Ti4MnBi2 in I4/mcm
functional: DFT (PBE)
E_f: -0.27 eV atom⁻¹

orthorhombic MnCoNi₂ in No. 47
functional: DFT (PBEsol)
E_f: 0.00 eV atom⁻¹

trigonal Ga₄Se₃S in No. 156
functional: PBE+D3(BJ)
E_f: -0.60 eV atom⁻¹

monoclinic Ir₄GeSi₃ in No. 6
functional: DFT (PBEsol)
remark: doubtful: it includes the strain energy of another functional's geometry
E_f: -0.61 eV atom⁻¹

tetragonal CdZnO₂ in No. 115
functional: DFT (PBE)
E_f: -1.19 eV atom⁻¹

rhombohedral Zn₂GaIn₃O₈ in No. 166
functional: rSCAN
remark: doubtful: it includes the strain energy of another functional's geometry
E_f: -1.83 eV atom⁻¹

tetragonal Sr₂MnO₄ in No. 139
functional: r2SCAN meta-GGA
E_f: -2.81 eV atom⁻¹

trigonal ZrWMo₂N₄ in No. 164
functional: PET-OMat-S (machine-learned potential)
E_f: -0.62 eV atom⁻¹

CsCl-type CoTi
functional: DFT (PBE)
E_f: -0.40 eV atom⁻¹
measured: formation enthalpy = -82.6 kJ/mol (298 K, direct synthesis calorimetry)

tetragonal In₃GaTe₄ in No. 97
functional: DFT-LDA
E_f: -0.20 eV atom⁻¹

Mg3Sb2P4 in P-43m
functional: MACE-MPA-0 (machine-learned potential)
E_f: -0.15 eV atom⁻¹

orthorhombic La₂Co₂Sn in No. 64
functional: DFT (PBE)
E_f: -0.28 eV atom⁻¹

rhombohedral PtNi₆ in No. 166, spins ferromagnetic
functional: optB88-vdW
remark: doubtful: it includes the strain energy of another functional's geometry
E_f: 0.04 eV atom⁻¹

monoclinic Ta₃VS₁₀ in No. 6
functional: r2SCAN meta-GGA
remark: doubtful: it includes the strain energy of another functional's geometry
E_f: -0.80 eV atom⁻¹

hexagonal MoPtSe₄ in No. 187
functional: SevenNet-l3i5 (machine-learned potential)
remark: doubtful: it includes the strain energy of another functional's geometry
E_f: -0.33 eV atom⁻¹

hexagonal Mn₆PtAl₂ in No. 189
functional: DFT (PBEsol)
remark: doubtful
E_f: 0.01 eV atom⁻¹

trigonal FeCo₅Pd₂ in No. 156
functional: DFT-LDA
E_f: 0.10 eV atom⁻¹

trigonal PtCuAl in No. 156
functional: r2SCAN meta-GGA
remark: doubtful: it includes the strain energy of another functional's geometry
E_f: -0.37 eV atom⁻¹

monoclinic Mo₄SSe₅Te₂ in No. 6
functional: PET-OMAD-S+D3(BJ) (machine-learned potential)
E_f: -0.62 eV atom⁻¹

monoclinic HfV₂O₆ in No. 5
functional: DFT (PBE)
E_f: -2.65 eV atom⁻¹

orthorhombic Hf₃ZrO₈ in No. 21
functional: DFT (PBEsol)
E_f: -3.62 eV atom⁻¹

rhombohedral potassium metaniobate in No. 160, started as R3c
functional: DFT-LDA
remark: doubtful: it includes the strain energy of another functional's geometry
E_f: -2.94 eV atom⁻¹
measured: KNbO3 (orthorhombic perovskite, Amm2): formation enthalpy = -1336 kJ/mol (powder, 298 K, oxide melt solution calorimetry with thermochemical cycle)

tetragonal AgCuIn₂ in No. 99
functional: DFT-LDA
E_f: 0.07 eV atom⁻¹

TiSn₂S₆, atomically thin sheet
functional: PET-OMAD-S (machine-learned potential)
E_f: -0.69 eV atom⁻¹